* BSe (space group R-3m), +0.8% biaxial strain in the (0001) plane: r2SCAN+D3(BJ) (remark: without LO-TO splitting) highest phonon wavenumber at q = 0 (without LO–TO splitting) 1042 1/cm
* BaVF6 (space group R-3m, no. 166): PBEsol (remark: without LO-TO splitting) highest phonon wavenumber at q = 0 (without LO–TO splitting) 606 1/cm
* MgAgIn (space group F-43m, no. 216): LDA (remark: without LO-TO splitting) highest phonon wavenumber at q = 0 (without LO–TO splitting) 206 1/cm
* PbCl2 (space group P21/m), +0.5% biaxial strain in the (100) plane: vdW-DF2 (remark: without LO-TO splitting) highest phonon wavenumber at q = 0 (without LO–TO splitting) 183 1/cm
* V2AlC MAX phase, -0.5% (11-20) biaxial strain: PBEsol (remark: without LO-TO splitting) highest phonon wavenumber at q = 0 (without LO–TO splitting) 732 1/cm
* BaMgPF (space group P4/nmm, no. 129): r2SCAN (remark: without LO-TO splitting) highest phonon wavenumber at q = 0 (without LO–TO splitting) 377 1/cm
* chalcopyrite CdGeP2: rev-vdW-DF2 (remark: without LO-TO splitting) highest phonon wavenumber at q = 0 (without LO–TO splitting) 359 1/cm
* rock-salt TaC (space group Fm-3m), -1.5% biaxial strain in the (110) plane: PBEsol (remark: without LO-TO splitting) highest phonon wavenumber at q = 0 (without LO–TO splitting) 613 1/cm
* Fe2P-type Pd2Ge, +3% (0001) biaxial strain: r2SCAN (remark: without LO-TO splitting) highest phonon wavenumber at q = 0 (without LO–TO splitting) 218 1/cm
* Fe3GaAl2 (space group P4/mmm, no. 123): HSE03 (remark: doubtful: it relaxed to a cell whose proportions differ from the given one's by over 8%; without LO-TO splitting) highest phonon wavenumber at q = 0 (without LO–TO splitting) 325 1/cm
* CaSnSe2 (space group R-3m, no. 166): PET-OMat-S (machine-learned potential) (remark: without LO-TO splitting) highest phonon wavenumber at q = 0 (without LO–TO splitting) 194 1/cm
* wurtzite GaAs (space group P63mc), +3% biaxial strain in the (11-20) plane, other dimensions held: Tersoff (force field) (remark: without LO-TO splitting) highest phonon wavenumber at q = 0 (without LO–TO splitting) 324 1/cm; vs experiment: GaAs (P63mc): highest zone-centre phonon = 267 cm⁻¹ (nanostructure, Raman scattering at room temperature)
* PbSi5 (space group C2/m): r2SCAN (remark: without LO-TO splitting) highest phonon wavenumber at q = 0 (without LO–TO splitting) 499 1/cm
* TiNi2 (space group Cmcm, no. 63), uniaxially strained by -1% along [010]: SevenNet-0 (machine-learned potential) (remark: without LO-TO splitting) highest phonon wavenumber at q = 0 (without LO–TO splitting) 275 1/cm
* BeZn5S4Te2 (space group P3m1, no. 156): r2SCAN (remark: without LO-TO splitting) highest phonon wavenumber at q = 0 (without LO–TO splitting) 496 1/cm
* LaPdGa2Al4 (space group P4/mmm, no. 123): PET-MAD-S 1.6 (machine-learned potential) (remark: without LO-TO splitting) highest phonon wavenumber at q = 0 (without LO–TO splitting) 331 1/cm